DFT results

PBEsol+D3(BJ) run on wurtzite gallium phosphide (P63mc) finished: theoretical smallest direct gap = 1.359 eV; vs measured: GaP (wurtzite, P63mc): band gap 2.13 eV (nanostructure, 4 K)
HSE06 run on ordered Sc0.5Ga0.5N (Cm) finished: theoretical smallest direct gap = 3.009 eV
PBEsol run on C2SiTi (R3m), uniaxially strained by -1% along [0001] finished: theoretical smallest direct gap = 1.381 eV
HSEsol run on Ge7Si (P-43m) finished: theoretical smallest direct gap = 1.076 eV